First-principles data

Q: What does r²SCAN give for trigonal Ca2Mg(CO3)3 (P31c)?
A: The volume is 11 Å³/atom.

As measured, DyAs (Fm-3m) has a volume of 24.14 Å³/atom (diffraction).
Q: What does GGA-PBEsol give for cubic dysprosium arsenide (Fm-3m)?
A: The volume is 24 Å³/atom.

When Cu3AsS4 (Pmn21) is measured, the band gap is 1.24 eV.
Q: What does HSE give for enargite Cu3AsS4?
A: The computed band gap is 0.9 eV.

As measured, BPO4 (I-4) has a density of 2.81 g/cm³.
Q: What does r²SCAN give for cristobalite-type BPO4 (I-4)?
A: The density is 2.79 g/cm³, the energy above competing phases is -185 meV/atom and the cohesive energy is 5.97 eV/atom.

Q: What does HSE give for Sn2TeSe (P21/c)?
A: The computed least direct gap is 1.08 eV.

Q: What does HSE give for tetragonal Be3Hf2O7 (P-421m)?
A: The computed least direct gap is 5.60 eV.

Q: What does r2SCAN+rVV10 give for BaCaSi (F-43m)?
A: The shear modulus is 13 GPa and the Young's modulus is 35 GPa.

Q: What does r²SCAN give for rhombohedral ZnInPS (R3m)?
A: The bulk modulus is 69 GPa.

Q: What does r²SCAN give for rhombohedral BiPSe3 (R3c)?
A: The energy of formation is -0.2 eV/atom.

Task: estimate the r2SCAN+rVV10 result for the (001) surface of tetragonal YBiZrO4Cl2 (I4mm) (remark: may be polar).
Answer: surface energy 0.3 J/m2

When PtTe (P63/mmc) is measured, the volume is 19.93 Å³/atom (diffraction).
Task: estimate the r2SCAN+D4 result for hexagonal PtTe (P63mc).
Answer: volume 24 Å³/atom

Task: estimate the r²SCAN result for trigonal Ti2Mo9Tc (P-3m1).
Answer: density 9.44 g/cm³, energy above competing phases 21 meV/atom, cohesive energy 5.67 eV/atom and states at Fermi level 0.52 per eV per atom

Task: estimate the r²SCAN result for the (20-1) surface of Ca5Sm2Rh (C2/m).
Answer: surface energy 0.6 J/m2

Q: What does the bands' velocities (r2SCAN, with PBEsol's spin-orbit correction) give for rhombohedral Hf2NbHgB4 (R-3m) (spin-orbit: if heavy)?
A: The plasma energy in r2SCAN, with any correction for spin-orbit coupling is 4.38 eV.

Task: estimate the r²SCAN result for cubic Ti4CN3 (Pm-3m).
Answer: bulk modulus 290 GPa

Task: estimate the r2SCANh result for monoclinic Ta2V4O9 (C2/c).
Answer: computed band gap 1.6 eV